Calculated properties

Crystal	Symmetry	Case	Functional	Result	measured
C4H5N3O5	P-1	-	r2SCAN+D3(BJ)	volume 9 Å3/atom	volume = 9.84 Å³/atom (170 K, diffraction)
strontium indium oxide	Ama2	+0.75% biaxial strain in the (001) plane	DFT-r2SCAN	volume 18 Å3/atom	unstrained SrIn2O4 (Pnma): volume = 13.10 Å³/atom (diffraction)
CsTlF2	Amm2	-	DFT-PBEsol	lowest q = 0 optical phonon frequency ν_opt (minus sign if imaginary) -70.57 1/cm; average ε∞ 3.148; direction-averaged n(0) 1.774	-
ordered AlP0.2Sb0.8	I-4	at 3 GPa	DFT-r2SCAN	C33 106.7 GPa; C44 46.74 GPa; polycrystalline Poisson's ratio ν (Hill average) 0.291; longitudinal sound velocity vl (polycrystalline) 5.437 km s⁻¹; polycrystalline transverse sound velocity 2.954 km s⁻¹; elastic Debye temperature θD 330.2 K	-